Calculated properties

formula & symmetry & theory & remark & magnetic moment [μB per atom] & experiment \\
\hline
C15b Ni5Zr & - & PBE+D3 & - & 0.08 & - \\
perovskite potassium nickel trifluoride & - & PBE0 & in its own antiferromagnetic order & 0.00 & - \\
barium chromate(V) & R-3m, #166 & B3LYP & in its own antiferromagnetic order & 0.00 & - \\
hcp scandium & P6_3/mmc, #194 & vdW-DF-cx & - & 0.00 & - \\
filled skutterudite Ru4LaP12 & - & DFT (r2SCAN) & - & 0.00 & - \\
NiMn & P4/mmm, #123 & hybrid DFT (HSE06) & - & 2.50 & - \\
gadolinium cuprate & I4/mmm, #139 & revPBE+D3 & in its own antiferromagnetic order & 0.00 & - \\
C15 Zn2Zr & - & vdW-DF-cx & - & 0.27 & saturation moment per atom = 0.05667 μB (quoted from earlier work) \\
nickel thiophosphate & C2/m, #12 & DFT (r2SCAN) & in its own antiferromagnetic order & 0.00 & - \\
copper iron sulfide & I-42d, #122 & vdW-DF2 & in its own antiferromagnetic order & 0.00 & - \\
L12 Pt3Sc & - & r2SCANh & - & 0.07 & - \\
GdNi & Cmcm & rVV10 & in its own antiferromagnetic order & 0.00 & saturation moment per atom = 3.7 μB (bulk magnetization) \\